Simulation summary

Q: What does HSE06 give for BaLaFeNbO6 in Cm?
A: The magnetic moment is 0.40 μB per atom.

Task: estimate the PBEsol result for tetragonal SnAl<sub>6</sub>Ag in No. 123.
Answer: volume 17.6 Å³ per atom

Task: estimate the HSE06+D3(BJ) result for rhombohedral C<sub>4</sub>Cl<sub>3</sub>CoO<sub>4</sub>Pb in No. 146.
Answer: elastic constant C33 20.00 GPa, elastic constant C44 3.92 GPa and Poisson's ratio (Hill average) 0.300

Q: What does rev-vdW-DF2 give for tetragonal PbS (lead sulphide) in No. 139?
A: The shear modulus (Hill average) is 31.48 GPa, the Young's modulus (Hill average) is 79.65 GPa and the Poisson's ratio (Hill average) is 0.265.
Experiment gives PbS (Fm-3m) a shear modulus of 27.9 GPa (isotropic average of measured elastic constants). Experiment gives PbS (galena, Fm-3m) a Young's modulus of 83.3 GPa and a Poisson's ratio of 0.28 (isotropic mean value for mineral).

Task: estimate the r²SCAN result for tetragonal Ni<sub>6</sub>FeZr in No. 123.
Answer: transverse speed of sound in a polycrystal 3.170 km/s and elastic Debye temperature 462.6 K

Task: estimate the DSH result for tetragonal YSrF<sub>5</sub> in No. 123.
Answer: calculated smallest direct gap 11.67 eV

Q: What does MEAM (force field) give for rhombohedral Cu<sub>4</sub>Pt<sub>3</sub> in No. 160 (external pressure of 3 GPa)?
A: The volume is 13.3 Å³ per atom.

Task: estimate the GLLB-SC result for orthorhombic ordered MgP<sub>0.5</sub>Sb<sub>1.5</sub> in No. 36.
Answer: calculated smallest direct gap 0.779 eV

Q: What does PBEsol give for tetragonal Cu<sub>3</sub>Hg<sub>4</sub> in No. 139?
A: The density of states within about 0.2 eV of the Fermi level is 0.285 states/eV per atom, the shear modulus (Hill average) is 8.51 GPa, the Young's modulus (Hill average) is 24.76 GPa, the elastic constant C11 is 109.6 GPa, the elastic constant C12 is 88.99 GPa and the elastic constant C13 is 88.79 GPa.

Q: What does HSE06 give for orthorhombic HgAg<sub>2</sub>SiS<sub>4</sub> in No. 31 (-4.5% equibiaxial strain in (001))?
A: The lattice constant a is 7.354 Å, the lattice constant b is 6.755 Å, the lattice constant c is 6.893 Å, the density is 5.554 g/cm³, the mean distance to the nearest neighbour is 2.257 Å and the shortest distance from Si to its first shell of neighbours is 2.113 Å.

Task: estimate the PET-OMat-S (machine-learned potential) result for monoclinic Pt<sub>3</sub>Ir<sub>4</sub>Fe<sub>2</sub> in No. 12 (remark: not the ground state).
Answer: formation energy -0.03 eV per atom

Q: What does MACE-MPA-0 (machine-learned potential) give for La2MgN3 in Immm (remark: without LO-TO splitting)?
A: The highest zone-center phonon is 603 cm⁻¹.